First-principles data

Crystal & Space group & System & Theory & Theoretical VBM–CBM gap [eV] & expt. \\
\hline
Mg$_{6}$LaSc & P4/mmm & - & GGA-PBEsol & 0.0 & - \\
SnGe$_{9}$ & Cm & - & DFT-LDA & 0.0 & Ge0.9Sn0.1 (alloy, Fd-3m): smallest direct gap = 0.53 eV (film, 59 nm, 82 K, photovoltage spectroscopy) \\
gadolinium orthogallate & C2/m & - & r²SCAN & 3.6 & - \\
MgCdPt2In2 & P-4m2 & +1% biaxial strain in the (001) plane & HSE & 0.0 & - \\
Ga4NP2As & Pmm2 & on the lattice of Ga4NP2Sb & HISS+SOC & 1.2 & - \\
SnO2 & Pbca & - & DD-RSH-CAM & 3.4 & SnO2 (P42/mnm): band gap = 3.6 eV (bulk) \\
YScAlN$_{3}$ & P3m1 & uniaxial strain ∥ [1-100]: +2.4% & HSE & 1.4 & - \\
lanthanum zinc titanate & R-3 & - & RS-DDH & 5.1 & La2ZnTiO6 (P21/c): band gap = 3.9 eV (powder, diffuse reflectance) \\